Calculated properties

formula & symmetry & case & theory & remark & result & measured \\
\hline
Ga4Al4P7As & P3m1 & - & DFT (PBEsol) & - & average electron effective mass 0.31 m0 & - \\
rock-salt GaAs & Fm-3m & - & GFN1-xTB (tight binding) & - & average volume per atom 19.6 Å³ per atom & GaAs (F-43m): volume = 22.59 Å³/atom (diffraction) \\
kagome LuMn6Sn6 & P6/mmm & spins ferromagnetic & DFT (PBE) & - & formation energy -0.13 eV per atom & - \\
Al2Cu & #164 & biaxial ε_∥ = +4.5%, (11-20) plane & EAM (force field) & doubtful: it relaxed to a cell whose proportions differ from the given one's by over 8%; without LO-TO splitting & ω_max(Γ) 235 1/cm & - \\
AlB2N3 & #12 & - & LAK & doubtful: it includes the strain energy of another functional's geometry & formation energy -1.05 eV per atom & - \\
MgZn3S4 & Pm-3m & - & DFT (PBEsol) & - & crystallographic density D_x 4.481 g cm⁻³; mean nearest-neighbor separation 2.528 angstrom; cell parameter a 5.056 angstrom; ⟨d⟩ from the S site to its 6 NNs 2.528 angstrom & - \\
Bi2Te3 & #166 & (0001)-plane biaxial strain: -2.25%, cell clamped out of plane & DFT-LDA & - & ΔE vs. the undeformed cell 11.34 meV/atom; mean in-plane stress σ_∥ (positive = tensile) -2.573 GPa & - \\
BaPbSn2O6 & #38 & biaxial ε_∥ = -3%, (100) plane & DFT (PBEsol) & - & calculated E_gap 1.42 eV & - \\
Re4S2Se3Te3 & #156 & - & rVV10 & - & calculated E_gap 0.00 eV & - \\
NbNBr & #164 & - & DFT (PBE) & doubtful: it includes the strain energy of another functional's geometry & formation energy -0.64 eV per atom & - \\
WMoN2 & #156 & (11-20)-plane biaxial strain: +1.5%, cell clamped out of plane & AM05 & - & calculated E_gap 0.00 eV & - \\
Sb4S4BrI3 & #6 & uniaxially strained by +0.5% along [001] & PBE+D3 & - & hole effective mass (harmonic mean over directions) 1.004 m0 & - \\
Ag2PbP2O7 & P-1 & -3% uniaxial strain along [100] & DFT (PBE) & - & calculated E_g (direct) 2.121 eV & - \\
CdB2I8 & P-3m1 & on the lattice of ZnB2I8 & HSE06@PBE & - & calculated E_g (direct) 1.244 eV & - \\
B2 RuAl & #221 & - & DFT-LDA & - & density of states within about 0.2 eV of the Fermi energy 0.750 states/eV per atom; mean carrier speed at the Fermi energy 5.833 10⁵ m/s & - \\
2H-CuScO2 & - & - & DFT (PBE) & - & crystallographic density D_x 4.452 g cm⁻³; mean nearest-neighbor separation 1.917 angstrom; cell parameter a 3.249 angstrom; cell parameter along the c axis 11.46 angstrom; ⟨d⟩ from the Sc site to its 6 NNs 2.136 angstrom & a = 3.217, c = 11.405 Å (200 K, diffraction) \\
Zn4GeSiO8 & #82 & uniaxially strained by -1% along [110] & r2SCAN meta-GGA & - & average volume per atom 11.6 Å³ per atom & - \\
Zr2PbO3 & #187 & at p = 6 GPa & DFT (PBEsol) & - & cell parameter a 3.088 angstrom; cell parameter along the c axis 9.785 angstrom; crystallographic density D_x 8.992 g cm⁻³; mean nearest-neighbor separation 2.292 angstrom; smallest first-neighbour distance of lead 2.850 angstrom; d_max from Pb to its first coordination shell 3.088 angstrom & - \\
TaAs & #109 & biaxial ε_∥ = +0.5%, (001) plane & DFT (PBE) & - & average volume per atom 17.7 Å³ per atom & - \\
Li3PS4 & #121 & - & BLYP+D3(BJ) & - & average volume per atom 18.2 Å³ per atom & - \\
Rb5Cl3Br2 & Immm & - & DFT (PBEsol) & - & calculated E_gap 4.41 eV & - \\
Co2Ni2GeSi3 & #6 & biaxial ε_∥ = +3%, (001) plane & DFT (PBE) & - & density of states within about 0.2 eV of the Fermi energy 0.389 states/eV per atom; ΔE vs. the undeformed cell 18.65 meV/atom; mean in-plane stress σ_∥ (positive = tensile) 7.748 GPa & - \\
CdS & P63mc & on the lattice of CdSe & BLYP & - & elastic tensor component C33 50.63 GPa; elastic tensor component C44 14.81 GPa; Hill-averaged Poisson ratio 0.210; polycrystalline P-wave velocity 3.476 km s⁻¹; polycrystalline transverse sound velocity 2.107 km s⁻¹; Debye temperature Θ_D from the average sound velocity 219.2 K & unstrained CdS (P63mc): C44 = 14.9 GPa, Poisson's ratio = 0.38, longitudinal speed of sound = 4.47 km/s; unstrained CdS (hexagonal, class 6mm, P63mc): transverse speed of sound = 1800 m/s (piezoelectrically stiffened shear mode v4D); unstrained CdS (wurtzite, P63mc): C33 = 91.83 GPa (single crystal, 300 K, adiabatic), Debye temperature = 219 K (0 K) \\
LaYGeI2 & - & ultrathin sheet & DFT (PBE) & - & average electron effective mass 0.25 m0 & - \\